{"compound": "PbGe8Si3", "space_group": "P3m1", "system": "at p = 4 GPa", "method": "GFN1-xTB (tight binding)", "volume per atom [Å3/atom]": 23.8}
{"compound": "Hg3SSe2", "space_group": "P3m1", "method": "DFT-PBEsol", "volume per atom [Å3/atom]": 27.7}
{"compound": "Na3ScCl6", "space_group": "R-3", "method": "MACE-MPA-0 (machine-learned potential)", "volume per atom [Å3/atom]": 26.0}
{"compound": "Ba2LaVO6", "space_group": "Fm-3m", "method": "DFT-HSE06", "volume per atom [Å3/atom]": 15.1}
{"compound": "PdSb2", "space_group": "Fm-3m", "experiment": "PdSb2 (Pa-3): volume = 22.51 Å³/atom (diffraction)", "method": "HSEsol", "volume per atom [Å3/atom]": 23.0}
{"compound": "ordered W0.5Mo0.5Pt", "space_group": "Pmmm", "method": "DFT-PBEsol", "volume per atom [Å3/atom]": 15.0}
{"compound": "TiVInC", "space_group": "P-6m2", "method": "DFT (LDA)", "volume per atom [Å3/atom]": 13.5}
{"compound": "InSe", "space_group": "I4/mmm", "method": "r²SCAN+D3(BJ)", "volume per atom [Å3/atom]": 24.6}
{"compound": "hcp Ru", "system": "under uniaxial strain of +2% in the [1-100] direction", "experiment": "unstrained Ru (P63/mmc): volume = 13.57 Å³/atom (diffraction)", "method": "rev-vdW-DF2", "volume per atom [Å3/atom]": 13.9}
{"compound": "SrZnO2", "space_group": "R-3m", "experiment": "SrZnO2 (Pnma): volume = 13.90 Å³/atom (diffraction)", "method": "PBEsol+U", "volume per atom [Å3/atom]": 18.2}
{"compound": "Hf2NSe", "space_group": "R3m", "method": "DFT-r2SCAN", "volume per atom [Å3/atom]": 15.4}
{"compound": "CaBiTe3", "space_group": "C2/m", "method": "PET-OMAD-S (machine-learned potential)", "remark": "doubtful: it relaxed to a cell whose proportions differ from the given one's by over 8%", "volume per atom [Å3/atom]": 39.3}
{"compound": "Ca4AsSbO", "space_group": "I4mm", "method": "AM05", "volume per atom [Å3/atom]": 23.9}
{"compound": "BaPd2P2", "space_group": "I4/mmm", "method": "DFT-r2SCAN", "volume per atom [Å3/atom]": 21.0}
{"compound": "Rb2Li2ZnCdSe4", "space_group": "C222", "method": "r²SCAN+D3(BJ)-ATM", "volume per atom [Å3/atom]": 25.1}
{"compound": "Nb2Se3", "space_group": "P21/m", "experiment": "volume = 20.02 Å³/atom (diffraction)", "method": "DFT (LDA)", "volume per atom [Å3/atom]": 19.0}
{"compound": "ZrV4W", "space_group": "F-43m", "method": "DFT-r2SCAN", "volume per atom [Å3/atom]": 15.2}
{"compound": "Sc4LiMg", "space_group": "P-1", "method": "DFT-HSE06", "volume per atom [Å3/atom]": 23.5}
{"compound": "V4InC2As", "space_group": "P-6m2", "method": "WC", "volume per atom [Å3/atom]": 12.4}
{"compound": "Ba2MnH7", "space_group": "Cm", "method": "HISS+SOC", "volume per atom [Å3/atom]": 12.9}
{"compound": "ScMn3Pb2", "space_group": "P-3m1", "method": "MACE-MPA-0 (machine-learned potential)", "remark": "not the ground state", "volume per atom [Å3/atom]": 19.6}
{"compound": "ordered In0.5Ga0.5P", "space_group": "P3m1", "system": "at p = 1 GPa", "method": "PET-OMat-S+D3(BJ) (machine-learned potential)", "volume per atom [Å3/atom]": 22.5}
{"compound": "MgYAu2", "space_group": "Fm-3m", "method": "HISS", "volume per atom [Å3/atom]": 20.7}
{"compound": "TiZn2Sn", "space_group": "P4/mmm", "method": "DFT-r2SCAN", "volume per atom [Å3/atom]": 16.6}